* K2Mg2ZnO4 (C2/c): DFT (r2SCAN) total magnetic moment per atom 0.0 μB per atom
* Cd4Se3S (P-43m): r2SCAN+rVV10 volume per atom 28 Å³/atom
* NaBiO2 (C2/c): DFT (r2SCAN) D_calc 7.07 g/cc, E_hull (compound itself excluded from the hull) -19 meV/atom, cohesive energy (E_coh) 3.74 eV per atom
* Nd3FeO6 (110) (Cmc2_1): DFT (r2SCAN) (remark: 4f levels left out) ionization energy 4.3 eV
* Pb15ZnTe16 (Im-3m): HSEsol D_calc 8.27 g/cc, E_hull (compound itself excluded from the hull) 36 meV/atom
* Ti2IrAl3 (P63/mmc): DFT (r2SCAN) bulk modulus B 152 GPa
* KSbP2S6 (P2_1): DFT (r2SCAN) ΔE_f -0.6 eV per atom
* WSi15C16 (001) (Cm): DFT (r2SCAN) (remark: may be polar) E_surf 2.4 J/m^2
* CaHf15O31 (P1): DFT (r2SCAN) volume per atom 11 Å³/atom
* Ca3Pd4Si4 (Immm): DFT (r2SCAN) D_calc 5.15 g/cc, E_hull (compound itself excluded from the hull) 18 meV/atom, cohesive energy (E_coh) 4.57 eV per atom, density of states at the Fermi level 0.40 per eV per atom
* Nb3Bi (Pm-3n): DFT (r2SCAN) bulk modulus B 168 GPa
* Rb2Sn3O7 (Pnma): DFT (r2SCAN) (remark: no self-trapped carrier was found) stabilization energy due to electron self-trapping 0.00 eV
* Nb2Fe3Co (P6_3/mmc): r2SCAN+rVV10 D_calc 8.49 g/cc, E_hull (compound itself excluded from the hull) 50 meV/atom, cohesive energy (E_coh) 5.60 eV per atom, density of states at the Fermi level 1.12 per eV per atom
* SrWN3 (P1): r2SCAN+rVV10 elastic shear modulus 62 GPa, Young's modulus (Y) 157 GPa
* Hf3ZrO8 (P-4m2): DFT (r2SCAN) ΔE_f -3.7 eV per atom
* CeAg3Te3 (R-3): r2SCAN+rVV10 bulk modulus B 42 GPa
* BaYAgSe3 (Cmcm), neutral Se vacancy: hybrid DFT (HSE06) total magnetic moment change ΔM upon vacancy formation 0.00 μB
* ZrTi2S (130) (Cmcm): the study of adsorption in HSE06+D4 (starting from r2SCAN's structures) E_ads of OH (HSE06+D4) -2.61 eV, ΔE_ads of Cl (HSE06-D4) -3.07 eV, difference in adsorption energies (Cl minus OH) at the HSE06-D4 level -0.45 eV
* CuNbO3 (R3c): r2SCAN+U bulk modulus B 171 GPa
* LuBi3O6 (R-3): DFT (r2SCAN) D_calc 8.83 g/cc, E_hull (compound itself excluded from the hull) 67 meV/atom, cohesive energy (E_coh) 4.68 eV per atom
* Cs3GaO3 (C2/m): an optimally tuned hybrid (PBE-based, with a spin-orbit correction) computed difference between the minimum direct gap and the fundamental gap with the optimally tuned hybrid functional 0.00 eV
* Sr16Co7SnTe8O48 (P-1): r2SCAN+U volume per atom 13 Å³/atom
* Li2O (Fm-3m): hybrid DFT (HSE06) computed energy gap 6.7 eV; vs observed: band gap = 8.0 eV
* La2Mo3O12 (C2/c): PBEsol ΔSCF, scaled to measurement estimated position of the lowest-energy 4f–5d absorption of trivalent cerium 3.27 eV
* Th5C4 (0001) (R-3m): DFT (r2SCAN) E_surf 0.7 J/m^2
* AgO (P2_1/c): DFT (r2SCAN) computed E_g^dir 0.44 eV
* Y3InC (Pm-3m), (100) surface: r2SCAN+rVV10 E_surf 1.4 J/m^2
* LiHgAsO4 (100) (Pnma), against: GaAs: HSE06, as a correction to r2SCAN+rVV10 HSE06 ionization potential 7.37 eV, E_vac − E_C (HSE06) 4.88 eV
* Ra5Nb4O15 (10-10) (P-3m1): r2SCAN+rVV10 E_surf 1.0 J/m^2
* La2Zr2O7 (Fd-3m): r2SCAN+rVV10 ΔE_f -3.9 eV per atom; vs observed: formation enthalpy = -4102 kJ/mol (powder, 298 K, high-temperature oxide melt drop solution calorimetry)
* In4SbS3 (I4/mmm): r2SCAN+rVV10 D_calc 6.00 g/cc, E_hull (compound itself excluded from the hull) 104 meV/atom, cohesive energy (E_coh) 3.30 eV per atom, density of states at the Fermi level 0.35 per eV per atom
* V3Mn3Si2 (R32), NSP calculation: DFT (r2SCAN) ΔE_f -0.4 eV per atom